Simulation summary

MgPd5 in Cmmm, +2.4% biaxial strain in the (001) plane, other dimensions held / hybrid DFT (HSE06) / lowest zone-centre optic mode frequency (negative when imaginary): 102.7 cm-1
CuAl in P2/m / r2SCAN+SOC / volume: 13.2 Å³/atom; vs experimental value: CuAl (C2/m): volume = 14.03 Å³/atom (diffraction)
PtPbPO₆ in P312 / hybrid DFT (HSE06) / computed band-gap energy: 0.00 eV
Sc₃RhAl₃Si₂ in P-62m / DFT-PBEsol / ρ(300 K): 38.3 μΩ cm
SrZrO3 in Pnma, +2.25% shear strain between [010] and [100] / HISS / computed minimum vertical band gap: 6.159 eV
ordered PbSi₁.₅Ge₂.₅ in R3m / DFT-PBEsol / volume: 25.0 Å³/atom
V₂O₅ in P-1, pressure: 3 GPa / DFT (r2SCAN) / volume: 12.0 Å³/atom; vs experimental value: V2O5 (Pmmn) at ambient pressure: volume = 12.80 Å³/atom (292 K, diffraction)
GaAl₆P₆As in R3m / PET-MAD-S 1.6 (machine-learned potential) / ΔEf: -0.69 eV/atom